{"formula": "ordered CsIn0.5Al0.5F3", "sg": "Fm-3m", "xc": "r2SCAN+rVV10", "volume [Å³/atom]": 18}
{"formula": "SnIr2TeS2", "sg": "P2_1", "xc": "r2SCAN+rVV10", "volume [Å³/atom]": 19}
{"formula": "Rb2HfO2(O2)", "sg": "C2/c", "xc": "r2SCAN", "volume [Å³/atom]": 18}
{"formula": "Mg16ReSb7N24", "sg": "Pm", "case": "no spin", "xc": "r2SCANh", "volume [Å³/atom]": 13}
{"formula": "cubic antiperovskite rubidium auride oxide", "xc": "r2SCAN+rVV10", "volume [Å³/atom]": 32, "measured": "volume 33.29 Å³/atom (diffraction)"}
{"formula": "ordered Ba0.25Sr0.75Te0.5Se0.5", "sg": "R-3m", "xc": "r2SCANh", "volume [Å³/atom]": 36}
{"formula": "MgAl6O10", "sg": "Cm", "xc": "r2SCAN", "volume [Å³/atom]": 9}
{"formula": "La6SiTe7", "sg": "R3", "xc": "r2SCAN+rVV10", "volume [Å³/atom]": 32}
{"formula": "ThMg2TlP2N", "sg": "P4/nmm", "xc": "r2SCAN+rVV10", "volume [Å³/atom]": 21}
{"formula": "NaMo3O2N2", "sg": "P21/m", "xc": "PBEsol", "volume [Å³/atom]": 10}
{"formula": "Pd3AlTaSe4", "sg": "P-43m", "xc": "r2SCAN", "volume [Å³/atom]": 21}
{"formula": "magnesium cyanamide", "sg": "I-42d", "xc": "r2SCAN+rVV10", "volume [Å³/atom]": 8}